compound; space group; system; measured; method; result
As4 Mg5 Sr1; P-3m1; -; -; HLE17; effective mass of electrons 0.43 m_0
RbH; P63/mmc; -; RbH (Fm-3m): volume 27.50 Å³/atom (diffraction); PBEsol; volume 26 Å³/atom
SrLa2SnO6; R-3; -1.5% uniaxial strain along [11-20]; -; r2SCAN; avg. transverse strain εT 0.471 %
Li3ScAs2; P-3m1; -; -; PBEsol; "DOS within ~0.2 eV of EF 0.065 states/eV per atom; Voigt–Reuss–Hill shear modulus 49.89 GPa; polycrystalline Young's modulus (Hill) 117.4 GPa; C11 135.6 GPa; C12 29.02 GPa; C13 25.34 GPa"
Br3 F2 H1 I3 Sc3; Cm; -; -; r²SCAN+D3(BJ); "density 4.846 g/cc; average nearest-neighbour interatomic distance 2.511 angstrom; a-axis lattice constant 6.557 angstrom; b lattice parameter 11.36 angstrom; c-axis lattice parameter 7.629 angstrom; conventional unit-cell parameter β 106.6 deg"
Cd3 Mg3 S2 Se4; P3m1; -; -; PBEsol; "hole effective mass (harmonic mean over directions) 0.431 m_0; Voigt–Reuss–Hill shear modulus 15.37 GPa; polycrystalline Young's modulus (Hill) 41.97 GPa; C11 74.40 GPa; C12 44.34 GPa"
TlSe-type KInS2; I4/mcm; -; a = 7.769, c = 6.672 Å (TlSe type, normal conditions); r2SCAN; "a-axis lattice constant 7.809 angstrom; c-axis lattice parameter 6.717 angstrom; density 3.535 g/cc; average nearest-neighbour interatomic distance 2.713 angstrom"
Pt1 Sn1; P213; -; -; r2SCAN; DOS within ~0.4 eV of EF 0.382 states/eV per atom